{"compound": "tetragonal ordered TiTa0.5Nb0.5NiSi5", "space_group": "I4/mmm, no. 139", "method": "SevenNet-l3i5 (machine-learned potential)", "remark": "without LO-TO splitting", "highest-frequency Γ mode without LO–TO splitting [1/cm]": 486}
{"compound": "rhombohedral UCdO4", "system": "ε_biax = +4.5% in the (0001) plane", "method": "DFT (PBEsol)", "remark": "without LO-TO splitting", "highest-frequency Γ mode without LO–TO splitting [1/cm]": 667}
{"compound": "rhombohedral Cu2 In2 Mg3", "space_group": "R-3m, no. 166", "method": "MACE-MPA-0 (machine-learned potential)", "remark": "without LO-TO splitting", "highest-frequency Γ mode without LO–TO splitting [1/cm]": 259}
{"compound": "CuGe2SSe2", "space_group": "P3m1", "method": "DFT (PBEsol)", "remark": "without LO-TO splitting", "highest-frequency Γ mode without LO–TO splitting [1/cm]": 241}
{"compound": "tetragonal Hf8 Ru3 Zn1", "space_group": "P4/mmm, no. 123", "method": "DFT (r2SCAN)", "remark": "without LO-TO splitting", "highest-frequency Γ mode without LO–TO splitting [1/cm]": 186}
{"compound": "c-BN", "system": "ε_biax = +2% in the (111) plane", "method": "DFT (LDA)", "remark": "without LO-TO splitting", "highest-frequency Γ mode without LO–TO splitting [1/cm]": 1064, "observed": "unstrained BN (zinc blende, F-43m): highest zone-centre phonon = 1055 cm⁻¹ (UV Raman)"}
{"compound": "α-Na2UO4", "system": "+3% [100]/[010] shear strain", "method": "DFT (r2SCAN)", "remark": "without LO-TO splitting", "highest-frequency Γ mode without LO–TO splitting [1/cm]": 761}
{"compound": "triclinic C28H12F4N4O2S2", "space_group": "P-1, no. 2", "system": "at 3 gigapascals", "method": "r²SCAN+D3(BJ)", "remark": "without LO-TO splitting", "highest-frequency Γ mode without LO–TO splitting [1/cm]": 3231}
{"compound": "ZrW2TaC4", "space_group": "C2/m", "method": "MACE-MPA-0 (machine-learned potential)", "remark": "without LO-TO splitting", "highest-frequency Γ mode without LO–TO splitting [1/cm]": 626}
{"compound": "LaCuGe", "space_group": "P-6m2", "system": "+0.75% biaxial strain in the (0001) plane", "method": "DFT (PBEsol)", "remark": "without LO-TO splitting", "highest-frequency Γ mode without LO–TO splitting [1/cm]": 215}
{"compound": "tetragonal Cu1 Fe1 Sb1", "space_group": "P4/nmm, no. 129", "method": "PET-OMat-S (machine-learned potential)", "remark": "without LO-TO splitting", "highest-frequency Γ mode without LO–TO splitting [1/cm]": 237}
{"compound": "tetragonal As1 Sb1 Se1", "space_group": "P4/nmm, no. 129", "method": "DFT (PBEsol)", "remark": "without LO-TO splitting", "highest-frequency Γ mode without LO–TO splitting [1/cm]": 134}
{"compound": "trigonal Mg6 S2 Se1 Te3", "space_group": "P3m1, no. 156", "method": "PET-OMat-S (machine-learned potential)", "remark": "without LO-TO splitting", "highest-frequency Γ mode without LO–TO splitting [1/cm]": 369}
{"compound": "tetragonal Ca3 O6 Sc2", "space_group": "I4/mmm, no. 139", "method": "rigid-ion Morse (force field)", "remark": "without LO-TO splitting", "highest-frequency Γ mode without LO–TO splitting [1/cm]": 844}
{"compound": "tetragonal B4 Cr1 Cu1 Nb4", "space_group": "P4/m, no. 83", "method": "PET-OMat-S (machine-learned potential)", "remark": "without LO-TO splitting", "highest-frequency Γ mode without LO–TO splitting [1/cm]": 709}
{"compound": "orthorhombic Al1 Cu2 Sc2", "space_group": "Immm, no. 71", "method": "PET-OMat-S (machine-learned potential)", "remark": "without LO-TO splitting", "highest-frequency Γ mode without LO–TO splitting [1/cm]": 321}
{"compound": "trigonal Al3 Nb1 O14 Si2 Sr3", "space_group": "P321, no. 150", "method": "DFT (PBEsol)", "remark": "without LO-TO splitting", "highest-frequency Γ mode without LO–TO splitting [1/cm]": 977}
{"compound": "trigonal Ag1 Al3 Co4", "space_group": "P3m1, no. 156", "method": "PET-OMat-S (machine-learned potential)", "remark": "without LO-TO splitting", "highest-frequency Γ mode without LO–TO splitting [1/cm]": 374}
{"compound": "rhombohedral ordered Zn0.4Mg0.6S0.8Se0.2", "space_group": "R3m, no. 160", "method": "SevenNet-0 (machine-learned potential)", "remark": "without LO-TO splitting", "highest-frequency Γ mode without LO–TO splitting [1/cm]": 349}
{"compound": "tetragonal Cu4 S4 Zr1", "space_group": "I-42m, no. 121", "method": "SevenNet-0 (machine-learned potential)", "remark": "without LO-TO splitting", "highest-frequency Γ mode without LO–TO splitting [1/cm]": 405}
{"compound": "monoclinic ordered Ge0.75Si0.25", "space_group": "P2_1/m, no. 11", "system": "ε_biax = +1% in the (001) plane", "method": "Tersoff (force field)", "remark": "without LO-TO splitting", "highest-frequency Γ mode without LO–TO splitting [1/cm]": 482}
{"compound": "Co8NiIr", "space_group": "P3m1", "method": "PET-OMat-S (machine-learned potential)", "remark": "without LO-TO splitting", "highest-frequency Γ mode without LO–TO splitting [1/cm]": 287}
{"compound": "rhombohedral Ni1 Te6 Ti3", "space_group": "R-3, no. 148", "method": "DFT (PBEsol)", "remark": "without LO-TO splitting", "highest-frequency Γ mode without LO–TO splitting [1/cm]": 273}
{"compound": "monoclinic ordered CdGa1.5Al0.5In", "space_group": "C2/m, no. 12", "method": "DFT (PBEsol)", "remark": "without LO-TO splitting", "highest-frequency Γ mode without LO–TO splitting [1/cm]": 183}
{"compound": "cubic Ba1 Hf1 Na1 Nb1 O6", "space_group": "F-43m, no. 216", "method": "DFT (PBEsol)", "remark": "without LO-TO splitting", "highest-frequency Γ mode without LO–TO splitting [1/cm]": 867}
{"compound": "tetragonal Co3 Ni1 Pd3", "space_group": "I4mm, no. 107", "method": "EAM (force field)", "remark": "without LO-TO splitting", "highest-frequency Γ mode without LO–TO splitting [1/cm]": 273}
{"compound": "tetragonal N1 V2 Zr1", "space_group": "P4/nmm, no. 129", "method": "HSE12s", "remark": "without LO-TO splitting", "highest-frequency Γ mode without LO–TO splitting [1/cm]": 533}
{"compound": "trigonal Ag1 Au3 Cu1 Sn3", "space_group": "P3m1, no. 156", "method": "PET-OMat-S (machine-learned potential)", "remark": "without LO-TO splitting", "highest-frequency Γ mode without LO–TO splitting [1/cm]": 204}
{"compound": "trigonal Ag1 Au1 Ni1 Sb1", "space_group": "P3m1, no. 156", "method": "hybrid DFT (HSE06)", "remark": "without LO-TO splitting", "highest-frequency Γ mode without LO–TO splitting [1/cm]": 238}
{"compound": "AuAlS2", "space_group": "I-42d", "method": "DFT (PBEsol)", "remark": "without LO-TO splitting", "highest-frequency Γ mode without LO–TO splitting [1/cm]": 439}
{"compound": "tetragonal Ba1 Pt1 Si3", "space_group": "I4mm, no. 107", "method": "DFT (r2SCAN)", "remark": "without LO-TO splitting", "highest-frequency Γ mode without LO–TO splitting [1/cm]": 349}
{"compound": "rhombohedral Rh1 Ta1", "space_group": "R-3m, no. 166", "method": "DFT (PBEsol)", "remark": "without LO-TO splitting", "highest-frequency Γ mode without LO–TO splitting [1/cm]": 191}